{"compound": "Sc3Ag2Zn", "space_group": "P4/mmm, #123", "system": "on the lattice of Sc3Cu2Zn", "method": "r²SCAN", "electronic density of states near the Fermi level (within about 0.2 eV) [states/eV per atom]": 0.684}
{"compound": "β-molybdenum digermanide", "system": "-1.6% uniaxial strain along [001]", "method": "GGA-PBEsol", "electronic density of states near the Fermi level (within about 0.2 eV) [states/eV per atom]": 0.192, "avg. Fermi velocity v_F [10⁵ m/s]": 4.076, "total energy per atom referenced to zero strain [meV atom⁻¹]": 4.059, "uniaxial tensile stress (negative in compression) [GPa]": -5.681}
{"compound": "La2PtNiZn4", "space_group": "Amm2, #38", "system": "on the lattice of La2PtAuZn4", "method": "r2SCAN+SOC", "electronic density of states near the Fermi level (within about 0.2 eV) [states/eV per atom]": 0.518}
{"compound": "Zr4InC2Se", "space_group": "P-6m2, #187", "method": "vdW-DF3-opt1", "electronic density of states near the Fermi level (within about 0.2 eV) [states/eV per atom]": 0.222}
{"compound": "Ir3Mg", "space_group": "Cmmm, #65", "system": "on the lattice of Ir3Zn", "method": "LDA (VWN)", "electronic density of states near the Fermi level (within about 0.2 eV) [states/eV per atom]": 0.753, "avg. Fermi velocity v_F [10⁵ m/s]": 5.107}
{"compound": "SrLaGa2", "space_group": "Amm2, #38", "method": "SCAN+rVV10", "electronic density of states near the Fermi level (within about 0.2 eV) [states/eV per atom]": 0.868, "avg. Fermi velocity v_F [10⁵ m/s]": 2.528}
{"compound": "Ba2ScSnO6", "space_group": "Fm-3m, #225", "method": "GGA-PBEsol", "electronic density of states near the Fermi level (within about 0.2 eV) [states/eV per atom]": 0.783}
{"compound": "Ti3Si4", "space_group": "I4/mmm, #139", "system": "on the lattice of W3Si4", "method": "r²SCAN", "electronic density of states near the Fermi level (within about 0.2 eV) [states/eV per atom]": 0.780}
{"compound": "LaNiZn4", "space_group": "P-6m2, #187", "method": "GGA-PBEsol", "electronic density of states near the Fermi level (within about 0.2 eV) [states/eV per atom]": 0.567, "direction-averaged ω_p [eV]": 4.446, "basal-plane Drude plasma energy ħω_p [eV]": 4.179, "Drude plasma frequency for light polarized along c [eV]": 4.937, "orientationally averaged ρλ figure of merit [10⁻¹⁶ Ω m²]": 12.95, "resistivity–mean free path product in the basal plane [10⁻¹⁶ Ω m²]": 14.14}
{"compound": "Ca2InGaN2", "space_group": "P4mm", "method": "r²SCAN", "electronic density of states near the Fermi level (within about 0.2 eV) [states/eV per atom]": 0.131}
{"compound": "Hf3RuZn2", "space_group": "P4/mmm, #123", "method": "r²SCAN", "electronic density of states near the Fermi level (within about 0.2 eV) [states/eV per atom]": 0.289, "direction-averaged ω_p [eV]": 2.180, "basal-plane Drude plasma energy ħω_p [eV]": 1.995, "Drude plasma frequency for light polarized along c [eV]": 2.510, "orientationally averaged ρλ figure of merit [10⁻¹⁶ Ω m²]": 44.01, "resistivity–mean free path product in the basal plane [10⁻¹⁶ Ω m²]": 54.40}
{"compound": "Sc3S2", "space_group": "R-3m", "system": "-1.2% uniaxial strain along [0001]", "method": "LDA", "electronic density of states near the Fermi level (within about 0.2 eV) [states/eV per atom]": 0.944, "total energy per atom referenced to zero strain [meV atom⁻¹]": 0.998, "uniaxial tensile stress (negative in compression) [GPa]": -1.369}
{"compound": "La3ZnIn2", "space_group": "P4/mmm, #123", "system": "+2.25% biaxial strain in the (001) plane, other dimensions held", "method": "HSE", "electronic density of states near the Fermi level (within about 0.2 eV) [states/eV per atom]": 0.609, "total energy per atom referenced to zero strain [meV atom⁻¹]": 9.964, "mean in-plane stress (negative in compression) [GPa]": 2.236}
{"compound": "SrIr2As2", "space_group": "I4/mmm, #139", "method": "SCAN", "electronic density of states near the Fermi level (within about 0.2 eV) [states/eV per atom]": 0.395}
{"compound": "ordered ZnGa0.5Al0.5", "space_group": "C2/m, #12", "system": "at 16 GPa", "method": "HSE", "electronic density of states near the Fermi level (within about 0.2 eV) [states/eV per atom]": 0.253, "avg. Fermi velocity v_F [10⁵ m/s]": 15.23}
{"compound": "CuSn5", "space_group": "Cmmm, #65", "method": "BEEF-vdW", "electronic density of states near the Fermi level (within about 0.2 eV) [states/eV per atom]": 0.519}
{"compound": "V5TaIr2", "space_group": "P-4m2, #115", "method": "GGA-PBEsol", "electronic density of states near the Fermi level (within about 0.2 eV) [states/eV per atom]": 0.675, "G_H [GPa]": 127.9, "Young's modulus (Voigt–Reuss–Hill average) [GPa]": 329.1, "elastic stiffness coefficient c11 [GPa]": 488.2, "elastic stiffness coefficient c12 [GPa]": 144.2, "elastic stiffness coefficient c13 [GPa]": 145.1}
{"compound": "Nb2Mo3", "space_group": "C2/m, #12", "method": "BLYP", "electronic density of states near the Fermi level (within about 0.2 eV) [states/eV per atom]": 0.617}
{"compound": "NbNiGe", "space_group": "F-43m, #216", "method": "TM", "electronic density of states near the Fermi level (within about 0.2 eV) [states/eV per atom]": 0.908, "avg. Fermi velocity v_F [10⁵ m/s]": 3.075}
{"compound": "BaLaAgO4", "space_group": "I4mm, #107", "method": "WC", "electronic density of states near the Fermi level (within about 0.2 eV) [states/eV per atom]": 0.255}
{"compound": "Mg2YAg", "space_group": "F-43m", "method": "optB86b-vdW", "electronic density of states near the Fermi level (within about 0.2 eV) [states/eV per atom]": 0.611, "avg. Fermi velocity v_F [10⁵ m/s]": 4.162}
{"compound": "MgTaCo2", "space_group": "P4/mmm", "system": "-0.8% biaxial strain in the (001) plane", "method": "r²SCAN", "electronic density of states near the Fermi level (within about 0.2 eV) [states/eV per atom]": 0.465, "avg. Fermi velocity v_F [10⁵ m/s]": 3.925, "near-E_F spin polarization [%]": 44.47, "largest atomic spin magnetic moment [Bohr magnetons]": 0.991, "total energy per atom referenced to zero strain [meV atom⁻¹]": 1.828, "mean in-plane stress (negative in compression) [GPa]": -2.550}
{"compound": "TiRuPdPt", "space_group": "Pmmm, #47", "method": "HSE", "electronic density of states near the Fermi level (within about 0.2 eV) [states/eV per atom]": 0.536, "avg. Fermi velocity v_F [10⁵ m/s]": 4.668}
{"compound": "Co2FeSi", "space_group": "Fm-3m", "system": "+2.25% biaxial strain in the (001) plane", "method": "r²SCAN", "electronic density of states near the Fermi level (within about 0.2 eV) [states/eV per atom]": 0.169, "avg. Fermi velocity v_F [10⁵ m/s]": 9.285, "largest atomic spin magnetic moment [Bohr magnetons]": 3.143, "total energy per atom referenced to zero strain [meV atom⁻¹]": 11.53, "mean in-plane stress (negative in compression) [GPa]": 7.383, "experimental value": "unstrained Co2FeSi (L2_1 full Heusler, Fm-3m): ordered moment = 2.6 μB (for Fe, 300 K, XMCD at L2)"}